Ga2Te2Se, sheet; HSE06; electron affinity χ 3.77 eV
CoNi2Si6 (space group Immm), -1.6% biaxial strain in the (001) plane; MACE-MPA-0 (machine-learned potential); mean atomic volume 13.0 A^3/atom
Mn2SSe (space group C2/m); WC+SOC; net magnetic moment μ 0.00 Bohr magnetons per atom
cobalt nickel indium silicide (Co₁₂Ni₁₀InSi₆) (space group F4̄3m); PBE; largest local magnetic moment (spin contribution) 1.340 Bohr magnetons
orthorhombic platinum silicide, +1% biaxial strain in the (001) plane; PBE; cell length a 5.713 Å; cell length b 3.672 Å; c-axis length 5.924 Å; mass density 11.93 g/cm³; average nearest-neighbor distance ⟨dNN⟩ 2.440 Å; minimum first-shell coordination distance d_min of Si 2.440 Å [experimental value: PtSi (Pnma): a = 5.577 Å (diffraction, on the paper's own axes); unstrained PtSi (MnP type, Pnma): density 12.394 g/cm³ (X-ray density)]
intermetallic Ti₂CuAl (space group P4/mmm); PET-OMat-S (machine-learned potential) (remark: without LO-TO splitting); highest phonon wavenumber at q = 0 (without LO–TO splitting) 353 cm-1
thallium gallium telluride (space group I4/mcm), -3% uniaxial strain along [001]; PBEsol; calculated energy gap 0.18 eV [experimental value: unstrained TlGaTe2 (I4/mcm): band gap 0.84 eV (thermal gap from electrical transport)]
niobium carbide (space group P6̄m2); PBEsol; N(E) within ~0.2 eV of EF 0.834 states/eV per atom; average vF 3.600 10⁵ m/s
V2FeAu (space group P4/mmm); PBEsol; N(E) within ~0.2 eV of EF 1.397 states/eV per atom; average vF 2.447 10⁵ m/s; near-EF spin polarization 14.13 %; largest local magnetic moment (spin contribution) 1.137 Bohr magnetons
ordered Sn₀.₂₅Ge₀.₂₅Si₀.₅O₂ (space group C2), -0.8% uniaxial strain along [100]; HSE06@PBE; calculated energy gap 5.34 eV
rosiaite-type lead metaantimonate; PBEsol; cell length a 5.334 Å; c-axis length 5.366 Å; mass density 6.866 g/cm³; average nearest-neighbor distance ⟨dNN⟩ 2.070 Å [experimental value: a = 5.301, c = 5.379 Å (diffraction)]
InCu2 (space group P6/mmm), on the lattice of LaCu2; PBE+SOC; N(E) within ~0.2 eV of EF 0.410 states/eV per atom; average vF 9.457 10⁵ m/s
intermetallic FePtPd₃Ni₃ (space group P4̄m2); LDA (VWN); N(E) within ~0.2 eV of EF 1.331 states/eV per atom; near-EF spin polarization -63.87 %; largest local magnetic moment (spin contribution) 3.125 Bohr magnetons
titanium tantalum silicide (Ti₃TaSi₈) (space group C222); PBE; calculated energy gap 0.00 eV
ordered Mg₀.₇₅Zn₀.₂₅Se (space group P4/mmm); HSE06@PBE; calculated smallest direct gap 1.651 eV
TaRuSi (space group Ima2), +1% biaxial strain in the (001) plane; PBEsol; mean atomic volume 14.6 A^3/atom
intermetallic LaHg₂ (space group P6/mmm), -3% biaxial strain in the (0001) plane; PBE; cell length a 4.933 Å; c-axis length 3.768 Å; mass density 11.30 g/cm³; average nearest-neighbor distance ⟨dNN⟩ 3.037 Å; minimum first-shell coordination distance d_min of La 3.415 Å; longest La bond length in the first coordination shell 3.768 Å [experimental value: unstrained LaHg2 (AlB2 type, P6/mmm): a = 4.958, c = 3.64 Å]
FeBN₂ (space group P6̄m2); LDA; softest optical mode frequency at q = 0 (negative if unstable) -429.7 cm-1
palladium nickel silicide (PdNi₃Si₂) (space group P3̄m1); SevenNet-0 (machine-learned potential); softest optical mode frequency at q = 0 (negative if unstable) 111.0 cm-1
Al₂Ga₂GeO₈ (space group C2/m), +1% uniaxial strain along [010], other dimensions held; PBEsol; hole eff. mass (directional harmonic avg.) 2.831 m0; ΔE vs. the undeformed cell 1.153 meV atom⁻¹; uniaxial stress (+ tensile, − compressive) 3.736 GPa
molybdenum; r2SCAN+rVV10; mean atomic volume 15.5 A^3/atom [experimental value: volume 15.58 Å³/atom (diffraction)]
B2 AgMg; PBEsol; mass density 6.202 g/cm³; average nearest-neighbor distance ⟨dNN⟩ 2.843 Å; cell length a 3.283 Å; mean distance between the silver site and the 8 closest atoms 2.843 Å [experimental value: density 6.05 g/cm³ (beta', single crystal, 250 K), a = 3.311 Å (diffraction)]
ordered CaZr₀.₅Ti₀.₅O₃ (space group P4/mmm); rigid-ion Morse (force field); B0 181 GPa
Pb5S3Te2 (space group I4/mmm), +1.5% biaxial strain in the (110) plane, other dimensions held; LDA; ΔE vs. the undeformed cell 5.712 meV atom⁻¹; average in-plane normal stress (+ tensile, − compressive) 2.120 GPa